Simulation summary

When cubic double perovskite Ba2BiTaO6 is calculated with MACE-MPA-0 (machine-learned potential), the volume is 16.5 Å³/atom.

We ran LDA on Rb2GeBr2I2 [I4/mmm, #139] ((001) biaxial strain, ε = +2%) and found that its volume is 36.9 Å³/atom.

When C7H8N4S [P2_1, #4] (under biaxial strain of -3% in the (001) plane, other dimensions fixed) is calculated with vdW-DF3-opt1, the theoretical band gap is 2.52 eV.

We ran LDA on FeNiAs [P-62m] and found that its net moment is 0.44 μB/atom.

When Zr3SiP [Cmcm, #63] is calculated with PBEsol, the density of states within about 0.2 eV of the Fermi level is 0.693 states/eV per atom, the shear modulus (Hill average) is 46.57 GPa, the Young's modulus (Hill average) is 124.5 GPa, the Poisson's ratio (Hill average) is 0.337, the longitudinal speed of sound in a polycrystal is 5.728 km/s and the transverse speed of sound in a polycrystal is 2.844 km/s.

When AsTe [Fm-3m, #225] (+1% uniaxial deformation along [001]) is calculated with r2SCAN+D3(BJ), the volume is 25.4 Å³/atom.

We ran PBEsol+SOC on SmPd3B [Pm-3m, #221] and found that its theoretical band gap is 0.00 eV.

Experiment gives CdTiO3 (orthorhombic, Pnma) a density of 6.5 g/cm³ (298 K). When CdTiO3 [I4/mcm] is calculated with HSE06, the density is 6.269 g/cm³, the mean distance to the nearest neighbour is 2.023 Å, the lattice constant a is 5.374 Å, the lattice constant c is 7.641 Å and the mean distance from the Cd site to its 8 nearest neighbours is 2.524 Å.

When HfTaC2 [R-3m, #166] ((10-10) biaxial strain, ε = -2%) is calculated with r²SCAN, the density of states within about 0.2 eV of the Fermi level is 0.255 states/eV per atom, the mean Fermi velocity is 7.920 10⁵ m/s and the mean in-plane stress, positive in tension is -14.08 GPa.

When Ga2Mg5Bi [I4/mmm, #139] (under biaxial strain of +1.6% in the (001) plane, other dimensions fixed) is calculated with LDA, the density of states within about 0.2 eV of the Fermi level is 0.414 states/eV per atom.

Experimentally, unstrained Zn2PN3 (Cmc21) has a band gap of 4.2 eV (powder, N K-edge X-ray emission and absorption spectroscopy). When wurtzite-derived Zn2PN3 (under biaxial strain of +2% in the (001) plane, other dimensions fixed) is calculated with DSH, the theoretical band gap is 4.28 eV.

When C6H8N2O2 [P2_1/c, #14] (pressure: 0.5 GPa) is calculated with HSE06+D3, the longest distance from C to its first shell of neighbours is 1.474 Å and the change in volume is -3.648 %.

When ZnCd3Te4 [Pm-3m] is calculated with PBEsol, the density of states within about 0.2 eV of the Fermi level is 0.553 states/eV per atom, the shear modulus (Hill average) is 22.57 GPa, the Young's modulus (Hill average) is 59.94 GPa, the elastic constant C11 is 106.5 GPa, the elastic constant C12 is 33.69 GPa and the elastic constant C44 is 16.22 GPa.

We ran HSE06+D3(BJ) on WPtS2Se2 [Cm, #8] and found that its theoretical band gap is 0.00 eV.

We ran HSE06 on CsScSSe [R3m, #160] and found that its elastic constant C33 is 97.20 GPa, its elastic constant C44 is 26.55 GPa, its Poisson's ratio (Hill average) is 0.244, its longitudinal speed of sound in a polycrystal is 4.353 km/s, its transverse speed of sound in a polycrystal is 2.533 km/s and its elastic Debye temperature is 277.2 K.

We ran PBEsol on CdBe4S3Te2 [Imm2, #44] (shear strain of +3.38% between the [001] and [100] directions) and found that its mean electron mass is 0.57 m_e.

When Ga2Al2AsSb3 [C2, #5] is calculated with r²SCAN, the mean electron mass is 0.16 m_e.

We ran HSEsol on NbMoWPt2Si6 [P1] (P1 order with 0% unlike pairs) and found that its theoretical band gap is 0.00 eV.

When WO3 (triclinic, P-1) is measured, the density is 7.27 g/cm³. When WO3 [P2_1/c, #14] is calculated with r²SCAN, the lattice constant a is 5.300 Å, the lattice constant c is 7.720 Å, the density is 7.228 g/cm³ and the β of the conventional cell is 91.48 °.

When Fe2Ru9Cu [P4/mmm, #123] ((001) biaxial strain, ε = -1.5%) is calculated with MACE-MPA-0 (machine-learned potential), the volume is 13.2 Å³/atom.

We ran MACE-MPA-0 (machine-learned potential) on RuNi8 [I4/mmm, #139] and found that its volume is 11.3 Å³/atom.

We ran HSE06 on RuNi2Pt2Pd [I4mm, #107] (remark: doubtful: it includes the strain energy of another functional's geometry) and found that its energy of formation is -0.08 eV/atom.

When Ga6AlN2As5 [Cm, #8] (-3.6% uniaxial deformation along [010]) is calculated with PET-OMAD-S (machine-learned potential), the energy relative to the unstrained cell is 9.251 meV/atom and the uniaxial stress, positive in tension is -4.404 GPa.

When chalcopyrite ZnGeAs2 (+0.8% uniaxial deformation along [100]) is calculated with r²SCAN, the energy relative to the unstrained cell is 0.368 meV/atom and the uniaxial stress, positive in tension is 0.658 GPa.

We ran PBEsol on Rb2AgCoCl6 [P-3m1, #164] and found that its volume is 26.4 Å³/atom.

When CaO6Cl2 [C2/c, #15] (using the CaO6Br2 cell parameters) is calculated with HSE06, the theoretical smallest direct gap is 6.823 eV.

When Mg2Zn3S2Se3 [Imm2] (-1% biaxial strain in the (010) plane) is calculated with HSE06, the theoretical band gap is 2.98 eV.

Experimentally, C2H6O2 (P212121) has a = 5.055, b = 6.963, c = 9.271 Å (220 K, neutron powder diffraction, on the paper's own axes). We ran r2SCAN+D3(BJ) on C2H6O2 [P2_12_12_1, #19] and found that its lattice constant a is 4.854 Å, its lattice constant b is 6.782 Å, its lattice constant c is 9.166 Å, its density is 1.366 g/cm³ and its mean distance to the nearest neighbour is 1.051 Å.

When SnGePb4 [Cm] (at 4 GPa) is calculated with r²SCAN, the density of states within about 0.2 eV of the Fermi level is 0.160 states/eV per atom.

We ran HSE06 on NiGeO3 [R-3, #148] (62% unlike-species pairs, R-3 ordering) (remark: not the ground state) and found that its volume is 9.8 Å³/atom.

We ran revTPSS on TiTa2VC3 [R3m] (remark: doubtful: it includes the strain energy of another functional's geometry) and found that its energy of formation is -0.69 eV/atom.

We ran SOGGA11 on Zr3TiC2Ga2 [P3m1, #156] and found that its energy of formation is -0.93 eV/atom.